Formula & Space group & Method & Remark & Result & expt. \\
\hline
ZrTa2C3 & I4/mmm & DFT-LDA & - & density of states within about 0.2 eV of the Fermi level 0.299 states/eV per atom & - \\
hexagonal Li3P & P63/mmc & MS2 & - & volume 14 Å³ per atom & volume 14.63 Å³/atom (167 K, diffraction) \\
rock-salt ScSb & Fm-3m & DFT (PBEsol) & doubtful & electron-phonon coupling constant λ 0.116 & - \\
AgSn & I41/amd & DFT (PBEsol) & - & density 8.992 g/cm³; mean distance to the nearest neighbour 3.035 Å; lattice constant a 4.291 Å; lattice constant c 9.088 Å; mean distance from the Sn site to its 12 nearest neighbours 3.095 Å & - \\